Simulation summary

orthorhombic ordered In0.375Ga0.625As (space group Amm2), neutral gallium vacancy defect (site 3 of 3), 32-atom supercell, referenced to the pure elements / DFT (PBEsol) (remark: doubtful: it includes the strain energy of another functional's geometry) / defect formation energy: 2.9 eV
SnSi4C5 (space group I-4), P substituting for C (next to 4 Si), 1 in 20 / DFT (PBEsol) / lattice constant a: 7.142 Å / lattice constant c: 4.542 Å / mean distance from the doped site to its 4 nearest neighbours: 2.201 Å / change in volume per atom: 2.784 %
Rb2CaH4, slab model of the (001) surface, roughly 15 Å in thickness, outermost H sites occupied by F / DFT (PBEsol) / height between the outermost atoms: 11.73 Å / distance from a replaced site to the nearest atom of the rest of the film: 2.176 Å
A7 antimony, (0001) surface, 7.4 Å thick / DFT (PBEsol) (remark: doubtful) / density of states within about 0.2 eV of the Fermi level: 0.089 states/eV per atom
rhombohedral antimony trisulfide (space group R-3m), 2D slab, 3L / PET-OMAD-S+D3(BJ) (machine-learned potential) / cleavage energy: 0.6 J/m2
rhombohedral ordered Zr0.5Ti0.5N (space group R-3m), neutral titanium vacancy defect, periodic cell with 28 atoms / BLYP / density of states within about 0.4 eV of the Fermi level: 0.298 states/eV per atom
TiNbO4 (space group P-421m) / SevenNet-l3i5 (machine-learned potential) / bulk modulus: 201 GPa
trigonal ScGe2SbSe5 (space group P3m1) / rev-vdW-DF2 (remark: doubtful) / mean electron mass: 0.58 m_e
hexagonal MoGe (space group P6/mmm), (10-10) surface, 6.2 Å thick / PET-MAD-S 1.6 (machine-learned potential) / surface energy: 2.2 J/m2
rhombohedral CoNi (space group R-3m), neutral nickel vacancy defect, 32-atom host supercell, Ni-rich regime / MACE-MPA-0 (machine-learned potential) / defect formation energy: 1.8 eV
monoclinic Al8C3SiGe2 (space group Cm) / PET-MAD-S 1.6 (machine-learned potential) / energy of formation: 0.1 eV/atom
orthorhombic Ga2AlPAs2 (space group Imm2) / DFT (PBE) (remark: doubtful) / mean electronic relative permittivity: 11.80 / long-wavelength refractive index (mean over directions): 3.436
HfSnGe2Si4O16 (space group C2) / hybrid DFT (HSE06) (remark: doubtful: it includes the strain energy of another functional's geometry) / energy of mixing from SnGeSi2O8 and HfGeSi2O8 in the C2 structure: 0.449 meV/atom
monoclinic W3Ge2Si4 (space group C2/m), (001) surface, 4.5 Å thick / MACE-MPA-0 (machine-learned potential) / surface energy: 2.0 J/m2
B2 nickel monoaluminide, (110) surface, 4.1 Å thick / DFT (PBEsol) / work function: 4.8 eV; vs lab value: work function 4.81 eV (CsCl structure (B2), (110) face, photoemission low-energy cutoff)
rock-salt aluminum nitride, (001) surface, 10.1 Å thick / DFT (r2SCAN) / electron affinity: 1.1 eV; vs lab value: AlN (P63mc): electron affinity 1.9 eV